MACE-MPA-0 (machine-learned potential) predicts that cubic AlAgCs2Cl6 (Fm-3m, cubic) (remark: without LO-TO splitting) has a top zone-centre optical mode of 278 1/cm.
PET-MAD-S 1.6+D3(BJ) (machine-learned potential) predicts that rhombohedral LuTlO2 (R-3m, rhombohedral) (remark: without LO-TO splitting) has a top zone-centre optical mode of 492 1/cm.
PET-MAD-S 1.6 (machine-learned potential) gives orthorhombic MoWTaN3 (Amm2, orthorhombic) (remark: without LO-TO splitting) a top zone-centre optical mode of 542 1/cm.
SevenNet-l3i5 (machine-learned potential) gives tetragonal InScN2 (P4/mmm, tetragonal) (remark: without LO-TO splitting) a top zone-centre optical mode of 472 1/cm.
PET-MAD-S 1.6 (machine-learned potential) predicts that V2Se8I (I422) (remark: without LO-TO splitting) has a top zone-centre optical mode of 347 1/cm.
MACE-MPA-0 (machine-learned potential) predicts that trigonal GaCu2InO4 (P-3m1, trigonal) (remark: without LO-TO splitting) has a top zone-centre optical mode of 658 1/cm.
r²SCAN gives cubic GaK2BO4 (F-43m, cubic) (at 2.5 GPa) (remark: without LO-TO splitting) a top zone-centre optical mode of 1071 1/cm.
GGA-PBE predicts that zinc-blende GaSb (F-43m) (remark: without LO-TO splitting) has a top zone-centre optical mode of 210 1/cm. When it is measured, the highest zone-centre phonon is 226 cm⁻¹ (by Raman scattering, on a bulk sample).
MACE-MPA-0 (machine-learned potential) predicts that trigonal HfCr2CN2 (P3m1, trigonal) (remark: without LO-TO splitting) has a top zone-centre optical mode of 414 1/cm.
RPBE predicts that cubic Laves phase Rh2Sr (remark: without LO-TO splitting) has a top zone-centre optical mode of 207 1/cm.
PET-OMat-S (machine-learned potential) gives tetragonal FeTiLa2O6 (P4/mmm, tetragonal) (remark: without LO-TO splitting) a top zone-centre optical mode of 665 1/cm.
MACE-MPA-0 (machine-learned potential) predicts that TiGe2O6 (C2) (remark: without LO-TO splitting) has a top zone-centre optical mode of 862 1/cm.